Computed values

When BaAlGeH (space group P3m1) (+1% (0001) biaxial strain) is calculated with HSE06@PBE, the theoretical minimum direct band gap is 1.655 eV. When AgI (space group Fm-3m) is calculated with GW (G₀W₀@PBE), the theoretical minimum direct band gap is 3.318 eV. As measured, AgI (P63mc) has a band gap of 2.8 eV. When KI (space group Fm-3m) (4 GPa) is calculated with HSE06@PBE, the theoretical minimum direct band gap is 5.489 eV. Experiment gives KI (Fm-3m) at ambient pressure an optical gap of 5.8 eV (lowest absorption peak). When trigonal Mg3Sb2 is calculated with LAK, the theoretical minimum direct band gap is 1.707 eV.